2H-SiC (space group P63mc), -1% biaxial strain in the (0001) plane | GGA-PBEsol | E$_{strained}$ − E$_{unstrained}$: 4.020 meV/atom | mean in-plane stress (negative in compression): -6.270 GPa
AlGaS$_{3}$ (space group R-3) | GGA-PBE | V/N: 18.2 Å3/atom
CoNiTe$_{2}$ (space group P-3m1), -2% uniaxial strain parallel to [0001] | SevenNet-l3i5 (machine-learned potential) | E$_{strained}$ − E$_{unstrained}$: 3.605 meV/atom | σ (uniaxial, tension positive): -3.241 GPa
quartz-type BeF$_{2}$ (space group P3$_{1}$21), strained +2.25% in shear between [11-20] and [0001] | GGA-PBE | electron effective mass m*: 0.67 m0
Mg3SSe2 (space group P3m1), -1.5% uniaxial strain along [11-20], other dimensions held | GW (G₀W₀@PBE) | calculated minimum vertical band gap: 3.892 eV
Au$_{4}$In$_{6}$Rb (space group P-6m2) | r2SCAN+D4 | calculated bandgap: 0.00 eV
Br$_{2}$ClCuLi$_{2}$ (space group P3m1) | r2SCAN+rVV10 | calculated bandgap: 2.71 eV
Na$_{2}$NbO$_{6}$Ta (space group R3) | HSE06@PBE | calculated minimum vertical band gap: 4.702 eV
B$_{3}$Co$_{4}$ (space group C2/c), (100) in-plane biaxial strain of -1.5% | GGA-PBE | longest B bond length in the first coordination shell: 2.297 Å | strain along the (100) plane normal: 1.187 %
WTiS2Te2 (space group P-6m2) | PBE+D3(BJ) | magnetization M: 0.06 μB per atom
Rb3K3Au2O2 (space group P-4m2), +2.4% uniaxial strain along [110] | SevenNet-l3i5 (machine-learned potential) | E$_{strained}$ − E$_{unstrained}$: 1.332 meV/atom | σ (uniaxial, tension positive): 0.546 GPa
alpha-FeLiO$_{4}$P, (001) in-plane biaxial strain of -1% | GGA-PBEsol | cell length a: 10.13 Å | b lattice parameter: 5.905 Å | c-axis length: 4.712 Å | crystal density: 3.719 g/cm3 | average distance from each atom to its closest neighbor: 1.691 Å | shortest Li nearest-neighbour distance: 2.066 Å; vs observed: FeLiO4P (olivine (triphylite), Pnma): a = 10.343, b = 6.018, c = 4.701 Å (300 K, Pnma setting, powder XRD, on the paper's own axes); unstrained FeLiO4P (triphylite, Pnma): density = 3.595 g/cm³ (X-ray cell)
LuO$_{7}$Si$_{2}$Y (space group C2), -1.6% uniaxial strain parallel to [001] | TPSS | calculated minimum vertical band gap: 4.995 eV
monoclinic HfO$_{2}$, (001) in-plane biaxial strain of +2.4% | r2SCAN meta-GGA | mean in-plane stress (negative in compression): 10.17 GPa
GeBi2Se2Te2, sheet | RPBE (remark: doubtful: it includes the strain energy of another functional's geometry) | formation energy per atom: -0.22 eV per atom
Al$_{2}$O$_{6}$SrTi (space group R32) | SevenNet-0 (machine-learned potential) (remark: without LO-TO splitting) | maximum zone-center phonon frequency (no LO-TO splitting): 827 1/cm
As$_{2}$In$_{6}$PSb$_{3}$ (space group Cm), (100) in-plane biaxial strain of -0.5% | r2SCAN meta-GGA | longest In bond length in the first coordination shell: 3.209 Å | strain along the (100) plane normal: 0.361 %
HfSe$_{8}$VZr$_{2}$ (space group P3m1) | rev-vdW-DF2 | formation energy per atom: -1.16 eV per atom
AlAs$_{3}$Ga$_{2}$ (space group P3m1), (0001) in-plane biaxial strain of +1.6% | PET-OMAD-S+D3(BJ) (machine-learned potential) | lowest ω$_{opt}$(Γ) (< 0 if imaginary): 52.05 1/cm
double perovskite Cs2NaScCl6 (space group Fm-3m) | GGA-PBEsol | bulk modulus: 23 GPa
Sr2HfZrO6 (space group I4/m), -1% biaxial strain in the (110) plane | GGA-PBE | calculated minimum vertical band gap: 3.985 eV
MgMn$_{3}$Na$_{2}$O$_{8}$ (space group R-3m) | GGA-PBE | maximum atom-resolved spin moment: 2.525 μB
As$_{4}$CdMg$_{4}$Zn (space group Pm), (100) in-plane biaxial strain of -0.5% | GGA-PBEsol | cell length a: 6.694 Å | b lattice parameter: 4.212 Å | c-axis length: 7.258 Å | crystal density: 4.664 g/cm3 | average distance from each atom to its closest neighbor: 2.627 Å | shortest Cd nearest-neighbour distance: 2.666 Å
I$_{6}$Pb$_{2}$Sn (space group P3m1), under biaxial strain of +4.5% in the (0001) plane, other dimensions fixed | PBE0@PBE | calculated bandgap: 3.23 eV
Ba2YCu4O8 (space group Cmmm) | GGA-PBE | formation energy per atom: -1.67 eV per atom
Li$_{3}$NbSTe$_{3}$ (space group R3m) | GGA-PBE | V/N: 34.6 Å3/atom
LaRhGe3 (space group I4mm), +1.5% biaxial strain in the (110) plane | optB88-vdW | electronic density of states near the Fermi level (within about 0.2 eV): 0.321 states/eV per atom | E$_{strained}$ − E$_{unstrained}$: 4.365 meV/atom | mean in-plane stress (negative in compression): 2.184 GPa
InGaSe2, sheet, +3.2% uniaxial strain along a shortest lattice vector, other dimensions held | HSE06@PBE | conduction band minimum below the vacuum level: 4.09 eV
AlGa$_{2}$O$_{6}$Sc (space group R3) | SevenNet-l3i5 (machine-learned potential) | formation energy per atom: -2.52 eV per atom
insoluble anhydrite (CaO$_{4}$S), (001) in-plane biaxial strain of -0.8% | GGA-PBEsol | longest Ca bond length in the first coordination shell: 2.506 Å | strain along the (001) plane normal: 0.262 %
BaHfO$_{6}$Sc$_{2}$ (space group R32) | MACE-MPA-0 (machine-learned potential) | lowest ω$_{opt}$(Γ) (< 0 if imaginary): -223.3 1/cm
La$_{2}$O$_{3}$ (space group Ia-3), in the Gd$_{2}$O$_{3}$ lattice | r2SCAN meta-GGA | electron effective mass m*: 0.73 m0